formula, space group, system, measured, functional, remark, result
LiAg2SO4, I4/mmm, -, -, r2SCAN+D4, -, formation energy -1.22 eV per atom
ClO2F, P1, -, -, "diffusion Monte Carlo on cohesion (with LDA's fixed nodes, against r2SCAN+rVV10)", -, DMC correction to E_coh -0.31 eV per atom
UFeAs2, P4/nmm, -, -, DFT (r2SCAN), -, theoretical density 9.78 g/cm³; ΔE vs. competing phases -31 meV/atom; E_coh 4.66 eV per atom; total density of states (TDOS) at E_F 0.23 per eV per atom
K3NbO2(O2)2, Imm2, -, -, r2SCAN+rVV10, -, magnetization M 0.00 μB per atom
Ba2Mg2PtZn5, P4mm, -, -, DFT (r2SCAN), -, formation energy -0.34 eV per atom
Li3Y2AsP2, R-3m, -, -, DFT (r2SCAN), -, average volume per atom 18.2 A^3/atom
PrDyRh2, Fm-3m, -, -, DFT (PBE), -, average volume per atom 21.5 A^3/atom
Rb2W3Mo3Te6, P-6, -, -, DFT (r2SCAN), -, average volume per atom 28.8 A^3/atom
Ca2Mn3O8, R-3m, -, -, DFT (r2SCAN), -, theoretical density 4.12 g/cm³; ΔE vs. competing phases 40 meV/atom; E_coh 5.30 eV per atom
LaRhPd2, P4/mmm, -, -, DFT (PBE), -, average volume per atom 18.5 A^3/atom
Li2PbBr4, P4/mmm, -, -, r2SCAN+rVV10, -, magnetization M 0.00 μB per atom
La4O4Se3, Amm2, -, "optical gap 1.9 eV (roughly, at an unstated temperature, by diffuse reflectance)", r2SCANh, -, calculated E_gap 2.43 eV
K2AgVSe4, Fddd, -, -, r2SCAN+rVV10, -, theoretical density 2.72 g/cm³; ΔE vs. competing phases 166 meV/atom; E_coh 3.42 eV per atom
Li2Yb8O9, P-31m, -, -, DFT (r2SCAN), -, formation energy -2.90 eV per atom
HeZnTe, F-43m, -, -, HSEsol, -, formation energy -0.24 eV per atom
grattarolaite (Fe3O3(PO4)), R3m, -, "density 4.06 g/cm³ (single crystal, 298 K, X-ray diffraction)", DFT (r2SCAN), -, theoretical density 4.07 g/cm³; ΔE vs. competing phases 5 meV/atom; E_coh 5.30 eV per atom
LiVO2(SO4), Pna21, -, -, r2SCAN+U, -, formation energy -1.96 eV per atom
EuPtSi, Pnma, -, -, DFT (r2SCAN), -, bulk modulus B 106 GPa
TlBiHg2S4, P2/c, -, -, r2SCAN+rVV10, -, magnetization M 0.00 μB per atom
Mn2Au5, C2/m, -, -, "PBEsol+DMFT at 600 K with a fixed double counting, paramagnetic", -, gap in the paramagnetic DMFT spectral function 0.0 eV; largest equal-time local moment along one axis in DMFT 4.03 μ_B; largest persistent on-site moment along one axis in the paramagnetic DMFT solution 3.9 μ_B
KIF4, I4/mcm, -, -, DFT (r2SCAN), -, theoretical density 3.52 g/cm³; ΔE vs. competing phases -2 meV/atom; E_coh 2.98 eV per atom
RbY2F7, Cmmm, -, -, hybrid DFT (HSE06), -, calculated minimum direct band gap 8.77 eV; theoretical density 3.78 g/cm³; ΔE vs. competing phases -2 meV/atom
KFe2P2, I4/mmm, no spin, -, DFT (r2SCAN), -, formation energy -0.40 eV per atom
K3SbSe3, P213, -, -, r2SCAN+rVV10, -, calculated E_gap 2.62 eV
CsBaBe4As4, P4/mmm, -, -, DFT (PBE), -, average volume per atom 21.1 A^3/atom
LaCuOTe, P4/nmm, -, -, r2SCAN+rVV10, -, theoretical density 7.15 g/cm³; ΔE vs. competing phases 5 meV/atom; E_coh 5.53 eV per atom
Mn5Fe2S8, Amm2, -, -, DFT (r2SCAN), -, formation energy -0.91 eV per atom
MoAlB MAB phase, Cmcm, -, density 6.373 g/cm³, DFT (r2SCAN), -, theoretical density 6.41 g/cm³; ΔE vs. competing phases -44 meV/atom; E_coh 5.62 eV per atom; total density of states (TDOS) at E_F 0.22 per eV per atom
Pr3Zn11, Immm, -, -, DFT (PBE), 4f moments left out, magnetization M 0.00 μB per atom
NiRuCl6, R-3, -, -, r2SCAN+U, -, calculated E_gap 0.28 eV
V9As, R-3m, -, -, DFT (PBEsol), -, magnetization M 0.00 μB per atom
Ca2B6O11, C2, -, -, DFT (PBE), -, magnetization M 0.00 μB per atom